Calculated properties

Nd$_4$Mg$_3$Co$_2$ (No. 10) was studied in r2SCAN meta-GGA (remark: metallic, and in good metals electrons carry most of the heat), where its K/μ equals 2.06, its longitudinal speed of sound equals 3.51 km s⁻¹, its S-wave velocity V$_S$ equals 1.90 km s⁻¹, its average elastic wave velocity v$_m$ equals 2.12 km s⁻¹, its Debye characteristic temperature equals 213 K and its κ$_{min}$ equals 0.46 W m⁻¹ K⁻¹. Within r2SCAN meta-GGA, Sc$_4$PdCu$_2$Ga (No. 166) (remark: metallic, and in good metals electrons carry most of the heat) is found to have a K/μ of 2.29, a longitudinal speed of sound of 5.26 km s⁻¹, a S-wave velocity V$_S$ of 2.76 km s⁻¹, an average elastic wave velocity v$_m$ of 3.09 km s⁻¹, a Debye characteristic temperature of 353 K and a κ$_{min}$ of 0.88 W m⁻¹ K⁻¹. When KCoF3 (Pm-3m) is measured, the refractive index is 1.468 (powder, at 589 nm, grain immersion) and the electronic permittivity is 2.25 (cubic perovskite). Within r2SCAN+U shifted to the HSE06 gap, perovskite KCoF3 (Pm-3m) is found to have a RI (long-wavelength limit) of 1.50, an ε$_∞$ of 2.25, a refractive index at 589 nm of 1.51, a constringence of 74, a threshold energy for direct absorption of 1 per micrometer of 6.21 eV and a computed optical absorption onset relative to E$_g$ of 1.14 eV. Cs2CaThS4 (P2/m) was studied in r2SCAN+rVV10, where its electric field gradient (EFG) V$_{zz}$ at calcium nuclei equals 1.22 ×10²¹ V/m², its EFG asymmetry parameter η at the Ca site equals 0.19, its magnitude of e²qQ/h at the Ca site equals 1.20 MHz, its highest NQR transition frequency for Ca equals 0.257 MHz, its electric field gradient (EFG) V$_{zz}$ at thorium nuclei equals 21.1 ×10²¹ V/m² and its EFG asymmetry parameter η at the Th site equals 0.70.